Calculated properties

BeSO4 [I-4] by r²SCAN => atomic volume 12 Å3/atom; vs lab value: volume 11.59 Å³/atom (diffraction)
rock-salt NaF, under 3 GPa pressure by GGA-PBEsol => atomic volume 12 Å3/atom; vs lab value: NaF (Fm-3m) at ambient pressure: volume 12.44 Å³/atom (303 K, diffraction)
white tin (Sn), +1.5% equibiaxial strain in (001) by GGA-PBE => atomic volume 29 Å3/atom; vs lab value: unstrained Sn (I41/amd): volume 27.06 Å³/atom (298 K, diffraction)
GaP by optB88-vdW => atomic volume 21 Å3/atom; vs lab value: volume 20.24 Å³/atom (diffraction)
HfZr<sub>2</sub>TiN<sub>4</sub> [I-4m2] by r²SCAN => atomic volume 11 Å3/atom
θ-TaN by RPBE+SOC => atomic volume 11 Å3/atom; vs lab value: volume 10.78 Å³/atom (diffraction)
GaAlNP [Pmm2] by r²SCAN => atomic volume 15 Å3/atom
cristobalite-type BPO<sub>4</sub> [I-4], +1.5% equibiaxial strain in (100) by GGA-PBEsol => atomic volume 11 Å3/atom; vs lab value: unstrained BPO4 (I-4): volume 10.38 Å³/atom (diffraction)
hexagonal PdTe by GGA-PBEsol => atomic volume 21 Å3/atom; vs lab value: volume 21.17 Å³/atom (diffraction)
KLiSe [P4/nmm], -0.75% equibiaxial strain in (110) by PET-MAD-S 1.6 (machine-learned potential) => atomic volume 24 Å3/atom; vs lab value: unstrained KLiSe (P4/nmm): volume 24.62 Å³/atom (diffraction)
Ga<sub>2</sub>AlNAs<sub>2</sub> [I-4m2] by PET-OMAD-S+D3(BJ) (machine-learned potential) => atomic volume 18 Å3/atom
3C-SiC, +3% equibiaxial strain in (110) by GFN1-xTB (tight binding) => atomic volume 12 Å3/atom; vs lab value: unstrained SiC (F-43m): volume 10.35 Å³/atom (diffraction)